Calculated properties

Calculations on Sr₄ZnCdO₆ (strontium zinc cadmium oxide) (C2/m, monoclinic) with AM05 yield a volume of 15.6 Å³ per atom.
With M06-SX, we obtain for Ag₂TlInS₄ (silver thallium indium sulfide) (I4̄, tetragonal) a volume of 25.2 Å³ per atom.
With DFT (r2SCAN), we obtain for BaZnO₂ (barium zinc oxide) (Pna2₁, orthorhombic) a volume of 17.1 Å³ per atom. When BaZnO2 (P3121) is measured, the volume is 16.84 Å³/atom (diffraction).
Calculations on CaMgLa₄S₆ (calcium magnesium lanthanum sulfide) (P2/m, monoclinic) with MS-PBEl yield a volume of 24.1 Å³ per atom.
With DFT (r2SCAN), we obtain for BiIn₂Sb (I4̄2d, tetragonal) a volume of 36.9 Å³ per atom.
With DFT (r2SCAN), we obtain for CaFSe₂Y (P4/nmm, tetragonal) a volume of 22.8 Å³ per atom.
With DFT (PBEsol), we obtain for Sc4BiSe3 (I4/mmm) a volume of 21.4 Å³ per atom.
Calculations on CdCu₆La₄Sn₈Zn (I4̄2m, tetragonal) with MS2 yield a volume of 21.5 Å³ per atom.
With DFT (r2SCAN), we obtain for the Ba-Ag-In-Sn compound BaAg₂InSn (Imm2, orthorhombic) a volume of 27.1 Å³ per atom.
Calculations on CsSnSb (cesium tin antimonide) (C2/m, monoclinic) with DFT (r2SCAN) yield a volume of 42.0 Å³ per atom.
With PET-OMat-S (machine-learned potential), we obtain for Au₂C₃Co₃PdY₆ (C2/m, monoclinic) a volume of 18.1 Å³ per atom.
With PET-OMAD-S+D3(BJ) (machine-learned potential), we obtain for Al₂GeSe (I4̄2d, tetragonal) a volume of 23.0 Å³ per atom.
Calculations on HfS₂Se₂Sn (P2/m, monoclinic) with r2SCAN+D3(BJ) yield a volume of 24.5 Å³ per atom.
Calculations on CuSbSe (Pmn2₁, orthorhombic) with DFT (PBEsol) yield a volume of 20.7 Å³ per atom.
Calculations on As₄GeSiZn₂ (I4̄, tetragonal) with WC yield a volume of 22.4 Å³ per atom.
With DFT (r2SCAN), we obtain for Fr2WBr6 (Fm-3m) a volume of 36.2 Å³ per atom.